Hf5Mo2 (space group I4/mmm) by SevenNet-l3i5 (machine-learned potential) (remark: without LO-TO splitting) -> ω_max(Γ) 197 1/cm
V4Mn (space group I4/m) by DFT-HSE06 (remark: without LO-TO splitting) -> ω_max(Γ) 335 1/cm
Sc2Au4Cd3 (space group P-3m1) by DFT-PBEsol (remark: without LO-TO splitting) -> ω_max(Γ) 202 1/cm
Zn3BeN2O (space group P4/mmm) by DFT-PBEsol (remark: without LO-TO splitting) -> ω_max(Γ) 1237 1/cm
PdCu15 (space group P-6m2) by EAM (force field) (remark: without LO-TO splitting) -> ω_max(Γ) 272 1/cm
InAs (indium arsenide) (space group Fm-3m), on the lattice of InSb by DFT (LDA) (remark: without LO-TO splitting) -> ω_max(Γ) 46 1/cm; vs measured: unstrained InAs (zincblende, F-43m): highest zone-centre phonon = 217.4 cm⁻¹ (300 K, polarized micro-Raman)
NbWS4 (space group P2/m) by rev-vdW-DF2 (remark: without LO-TO splitting) -> ω_max(Γ) 403 1/cm
Co2Pd3Ni3 (space group Pmmm) by DFT-r2SCAN (remark: without LO-TO splitting) -> ω_max(Γ) 254 1/cm
Pd7Au2 (space group P-31m) by EAM (force field) (remark: without LO-TO splitting) -> ω_max(Γ) 178 1/cm
Ba2PdNiSb2 (space group P-6m2) by DFT-HSE06 (remark: without LO-TO splitting) -> ω_max(Γ) 214 1/cm
Fe2PtNi4 (space group Imm2) by PET-OMat-S (machine-learned potential) (remark: without LO-TO splitting) -> ω_max(Γ) 259 1/cm
CsRb2TcO4 (space group I-4) by PET-OMat-S (machine-learned potential) (remark: without LO-TO splitting) -> ω_max(Γ) 777 1/cm
Nb10Cr (space group C2/m) by MACE-MPA-0 (machine-learned potential) (remark: without LO-TO splitting) -> ω_max(Γ) 222 1/cm
MgAu2CoC (space group P4/mmm) by DFT-PBEsol (remark: without LO-TO splitting) -> ω_max(Γ) 686 1/cm
C5Cl2BrI2N (space group P21/c) by HSE06+D3(BJ) (remark: without LO-TO splitting) -> ω_max(Γ) 1554 1/cm
Sr2La2CuAgO8 (space group Amm2) by MACE-MPA-0 (machine-learned potential) (remark: without LO-TO splitting) -> ω_max(Γ) 604 1/cm
NiVO3 (space group R-3) by DFT-PBEsol (remark: doubtful; without LO-TO splitting) -> ω_max(Γ) 633 1/cm
YSc2SiC (space group P4/mmm) by MACE-MPA-0 (machine-learned potential) (remark: without LO-TO splitting) -> ω_max(Γ) 410 1/cm
RhNi3Al4 (space group P4/mmm) by PET-OMat-S (machine-learned potential) (remark: without LO-TO splitting) -> ω_max(Γ) 386 1/cm
Rh6NiCu (space group C2/m) by MACE-MPA-0 (machine-learned potential) (remark: without LO-TO splitting) -> ω_max(Γ) 208 1/cm
LaCrN2 (space group P3121) by MACE-MPA-0 (machine-learned potential) (remark: without LO-TO splitting) -> ω_max(Γ) 598 1/cm
Pb3Zn4S3Te4 (space group R3m) by PET-OMat-S (machine-learned potential) (remark: without LO-TO splitting) -> ω_max(Γ) 279 1/cm
Ti5Ni6Cu (space group Immm) by DFT-PBEsol (remark: without LO-TO splitting) -> ω_max(Γ) 299 1/cm
MgAu5Sn (space group P4/mmm) by DFT-HSE06 (remark: without LO-TO splitting) -> ω_max(Γ) 216 1/cm